Calculated properties

## potassium scandium hafnium oxide KScHf2O6 [P4/mmm, tetragonal]
HSE06 results
calculated Eg: 3.15 eV

## As3Sb [Pm, monoclinic]
r2SCAN+rVV10 results
calculated Eg: 0.00 eV

## rock salt SrSe [Fm-3m, cubic]
SCAN results
calculated Eg: 2.64 eV
observed: optical gap = 3.73 eV (NaCl type, 300 K, absorption edge)

## ordered Ge0.5Si0.5C [P-6m2, hexagonal], at 8 GPa
rev-vdW-DF2 results
calculated Eg: 0.83 eV

## potassium bismuth zirconium oxide KBiZr2O6 [I-42m, tetragonal], at 4.5 GPa
HSE06@PBE results
calculated Eg: 3.71 eV

## titanium chromium selenide TiCr3Se6 [R3, rhombohedral]
LDA results
calculated Eg: 0.00 eV

## Sr2MgWO6 [I4/m], +1% uniaxial strain along [001]
LDA results
calculated Eg: 3.04 eV
observed: unstrained Sr2MgWO6 (I4/m): optical gap = 3.6 eV (onset of absorption, approximate)

## stibiocolumbite (SbNbO4), +1% biaxial strain in the (001) plane, other dimensions held
r2SCAN results
calculated Eg: 3.00 eV
observed: unstrained SbNbO4 (Pna21): band gap = 3.1 eV (powder, diffuse reflectance)

## rubidium gallium hydride RbGaH4 [I-4m2, tetragonal]
HSE06@PBE results
calculated Eg: 4.92 eV

## YScSi2O7 [C2, monoclinic], +2% biaxial strain in the (010) plane
PBEsol results
calculated Eg: 4.64 eV

## magnesium zinc oxide Mg4Zn3O7 [R-3m, rhombohedral]
PBEsol results
calculated Eg: 1.98 eV

## ordered W0.5Mo0.5S2 [P-6m2, hexagonal], -1.5% biaxial strain in the (0001) plane
GFN1-xTB (tight binding) results
remark: doubtful: it relaxed to a cell whose proportions differ from the given one's by over 8%
calculated Eg: 1.26 eV
observed: unstrained W0.5Mo0.5S2 (alloy, P63/mmc): band gap = 1.4 eV (photoluminescence at ambient conditions)